First-principles data

Q: What does AM05 give for orthorhombic TiSiO$_{4}$ (titanium orthosilicate) [Cmmm, no. 65] (biaxially strained by +1.5% in the (010) plane, cell otherwise fixed)?
A: The calculated E$_{g}$ (direct) is 1.095 eV.

Task: estimate the LDA result for a two-dimensional structure of BiSbS$_{3}$ (biaxially strained in plane by +1.6%) (remark: doubtful).
Answer: electron affinity 5.5 eV

Q: What does PBE give for cubic zirconia [Fm-3m, no. 225]?
A: The E$_{form}$ is -3.3 eV atom⁻¹.
As measured, ZrO2 (phase not stated) has a formation enthalpy of -1100 kJ/mol, or -3.8 eV/atom (298 K).

Task: estimate the MACE-MPA-0 (machine-learned potential) result for monoclinic Zr$_{6}$NbGeO$_{16}$ [C2, no. 5].
Answer: E$_{form}$ -3.2 eV atom⁻¹

Q: What does PBEsol give for rhombohedral Mg$_{2}$CdZn$_{5}$Se$_{8}$ [R3m, no. 160] (biaxial ε$_{∥}$ = -3%, (0001) plane)?
A: The hole effective mass (harmonic mean over directions) is 0.419 mₑ, the energy relative to the unstrained structure is 14.09 meV/atom and the direction-averaged in-plane stress σ$_{ip}$ (positive for tension) is -3.149 GPa.

Q: What does PBE+D3(BJ) give for simple cubic antimony (at a pressure of 6 GPa)?
A: The average volume per atom is 26 Å³ per atom.
Measurements on Sb (Pm-3m) at ambient pressure find a volume of 31.55 Å³/atom (diffraction).

Q: What does r2SCAN give for IrHf2TaO8 [Cmm2]?
A: The hole effective mass (harmonic mean over directions) is 1.845 mₑ.

Task: estimate the PET-OMat-S (machine-learned potential) result for orthorhombic MnPd$_{2}$Ni [Pmm2, no. 25].
Answer: Hill-averaged shear modulus G$_{H}$ 51.80 GPa, VRH Young's modulus 138.6 GPa, Voigt-Reuss-Hill Poisson ratio ν$_{VRH}$ 0.338, polycrystalline longitudinal sound velocity 4.668 km s⁻¹, shear sound speed (polycrystalline) 2.307 km s⁻¹ and Debye temperature Θ$_{D}$ from the average sound velocity 320.5 K

Q: What does r2SCAN give for tetragonal Pb$_{2}$CGe [P-4m2, no. 115]?
A: The frequency of the lowest Γ-point optical mode (negative values denote imaginary frequencies) is 48.05 cm-1.

Q: What does r2SCAN give for hexagonal CdS (cadmium sulfide) [P6$_{3}$mc, no. 186] (in the CdSe lattice)?
A: The calculated E$_{g}$ (direct) is 1.288 eV.
Experimentally, unstrained CdS (P63mc) has a band gap of 2.4 eV (295 K).

Q: What does PBEsol give for rhombohedral InSc$_{3}$O$_{6}$ [R3, no. 146] (biaxial ε$_{∥}$ = +2%, (0001) plane)?
A: The average volume per atom is 12 Å³ per atom.

Q: What does HSE06 give for YSc2Ga2N5 [R-3m] (on the lattice of YSc2In2N5)?
A: The calculated E$_{g}$ (direct) is 2.822 eV.

Q: What does PBE give for PbSnO3 [Amm2] (+2.25% biaxial strain in the (010) plane)?
A: The longest Pb–neighbour distance in the first coordination sphere is 2.671 Å and the strain perpendicular to the (010) plane is -1.459 %.

Q: What does HSEsol give for monoclinic Li$_{2}$TaNbO$_{6}$ [C2/m, no. 12]?
A: The calculated electronic band gap is 5.2 eV.

Task: estimate the PBE+D3(BJ) result for monoclinic CuBiCl$_{4}$ [C2/m, no. 12] (remark: doubtful).
Answer: hole effective mass (harmonic mean over directions) 2.310 mₑ

Task: estimate the PET-OMat-S (machine-learned potential) result for trigonal ordered Cd$_{0.5}$Zn$_{0.5}$Se [P3m1, no. 156].
Answer: E$_{form}$ -0.6 eV atom⁻¹

Task: estimate the PBE result for tetragonal ordered HgS$_{0.5}$Te$_{0.5}$ [P-4m2, no. 115].
Answer: average volume per atom 32 Å³ per atom

Q: What does PBEsol give for RuMoN2 [P-3m1]?
A: The Debye temperature Θ$_{D}$ from the average sound velocity is 561.5 K.

Q: What does r2SCAN give for monoclinic silver antimony sulfide [C2/c, no. 15] (+1.5% [001] uniaxial strain)?
A: The average volume per atom is 24 Å³ per atom.
When unstrained AgSbS2 (C2/c) is measured, the volume is 23.17 Å³/atom (diffraction).

Q: What does AM05 give for tetragonal Fe$_{2}$Pt$_{3}$Ni$_{3}$ [P-4m2, no. 115]?
A: The electronic DOS in a window of about ±0.2 eV centered on the Fermi energy is 0.828 states/eV per atom, the spin polarization near the Fermi level is -56.29 % and the largest on-site spin moment is 3.078 μ_B.

Task: estimate the PBE result for PrCoP2 [Cmce].
Answer: cell length a 5.277 Å, unit-cell edge length b 5.307 Å and unit-cell parameter c 20.30 Å

Q: What does rSCAN give for rhombohedral GeGa$_{2}$Te$_{4}$ [R-3m, no. 166] (at a pressure of 4.5 GPa)?
A: The calculated electronic band gap is 0.0 eV.

Q: What does revPBE give for orthorhombic Mo$_{3}$Ir [Pmm2, no. 25] (in the Ru$_{3}$Ir lattice)?
A: The electronic DOS in a window of about ±0.2 eV centered on the Fermi energy is 1.016 states/eV per atom.

Task: estimate the HSE06@PBE result for tetragonal ordered W$_{0.75}$Mo$_{0.25}$O$_{3}$ [P4, no. 75] (biaxial ε$_{∥}$ = -2%, (001) plane).
Answer: calculated E$_{g}$ (direct) 2.572 eV